First-principles data

Crystal, Symmetry, Case, Method, Remark, Result, lab value
monoclinic ordered NbWAs1.5P2.5, Cm, -2% uniaxial strain parallel to [010], DFT-r2SCAN, "doubtful: the average over energy may be far from the value at the Fermi level itself, and can even change the other way", density of states within about 0.4 eV of the Fermi level 0.256 states/eV per atom, -
tetragonal Cu2SrO2, I4_1/amd, -, DFT-PBE, -, volume 15.2 Å³ per atom, -
cubic V3TaC4, Pm-3m, -, DFT-PBE, -, volume 9.7 Å³ per atom, -
rhombohedral SnSi5C6, R3, +1.6% (0001) biaxial strain, DFT-PBEsol, doubtful, mean electron mass 0.34 electron masses, -
monoclinic W4Ti, C2/m, -2.25% uniaxial strain parallel to [010], DFT-PBE, -, "density of states within about 0.2 eV of the Fermi level 0.618 states/eV per atom; energy relative to the unstrained cell 7.421 meV/atom; uniaxial stress, positive in tension -6.491 GPa", -
cubic CsPbBr3, Pm-3m, +1.8% shear strain between [001] and [110], DFT-PBEsol, -, mean distance to the nearest neighbour 3.177 Å; shortest distance from Cs to its first shell of neighbours 4.130 Å; longest distance from Cs to its first shell of neighbours 4.183 Å, -
monoclinic yttrium orthoniobate, P2_1/c, +2.4% (001) biaxial strain, DFT-r2SCAN, -, volume 13.5 Å³ per atom, unstrained YNbO4 (C2/c): volume = 12.22 Å³/atom (diffraction)
monoclinic MoCr7N8, Cm, +1.5% (001) biaxial strain, DFT-PBE, doubtful, lattice constant a 9.644 Å; lattice constant b 5.570 Å; lattice constant c 5.132 Å; density 6.892 g/cm³; mean distance to the nearest neighbour 1.987 Å; shortest distance from Mo to its first shell of neighbours 2.050 Å, -
orthorhombic Sn2CSiO8, Cmmm, -, MACE-MPA-0 (machine-learned potential), -, lowest optical phonon at the zone centre (negative if imaginary) -93.68 cm⁻¹, -
cubic ordered Cd0.75Hg0.25Se, P-43m, -, PET-OMAD-S (machine-learned potential), -, volume 28.3 Å³ per atom, -
L10 GaMn, -, spin-restricted, DFT-PBEsol, -, calculated band gap 0.00 eV, -
rhombohedral ZrLaBr2, R3m, +1% (0001) biaxial strain, DFT (LDA), "doubtful: the average over energy may be far from the value at the Fermi level itself, and can even change the other way", density of states within about 0.2 eV of the Fermi level 1.135 states/eV per atom, -
In5SbAs4, I-4m2, -, PET-OMat-S (machine-learned potential), -, volume 31.0 Å³ per atom, -
calcite (calcium carbonate), -, -, DFT-PBE, -, calculated band gap 5.02 eV, -
hexagonal In2Ca, P6_3/mmc, -, SevenNet-l3i5 (machine-learned potential), -, volume 27.9 Å³ per atom, -
WS3, P4/ncc, -, RPBE, -, calculated smallest direct gap 0.990 eV, -
orthorhombic ordered InP0.25As0.5Sb0.25, Pmm2, -, GFN1-xTB (tight binding), -, lowest optical phonon at the zone centre (negative if imaginary) -25.34 cm⁻¹, -
Ta2O5, Pmm2, +1.2% biaxial strain in the (001) plane, DFT-PBEsol, -, "hole mass (harmonic mean over directions) 1.827 m_e; energy relative to the unstrained cell 3.983 meV/atom; mean in-plane stress, positive in tension 4.614 GPa", -
TeMoO6, P4/mmm, -, DFT-PBE, -, density 4.768 g/cm³; mean distance to the nearest neighbour 1.905 Å; lattice constant a 3.819 Å; lattice constant c 7.633 Å; mean distance from the Te site to its 6 nearest neighbours 1.913 Å, -
hexagonal silver monohydride, P6_3mc, -, DFT-PBEsol, -, calculated band gap 0.76 eV, -
monoclinic PtNi, P2, -1.6% uniaxial strain parallel to [001], MEAM (force field), -, "energy relative to the unstrained cell 2.322 meV/atom; uniaxial stress, positive in tension -3.553 GPa", -
tetragonal In3PSb2, I-4m2, -, DFT-PBE, -, energy of formation -0.12 eV per atom, -
orthorhombic iron orthoniobate, Cmmm, ferromagnetically ordered, WC, -, calculated band gap 0.00 eV, "FeNbO4 (phase not stated): optical gap = 2.05 eV (indirect, photoelectrolysis quantum efficiency)"
orthorhombic aluminium monoxycarbide, Ima2, -, BLYP, doubtful: it includes the strain energy of another functional's geometry, energy relative to the R3m order -70.92 meV/atom, -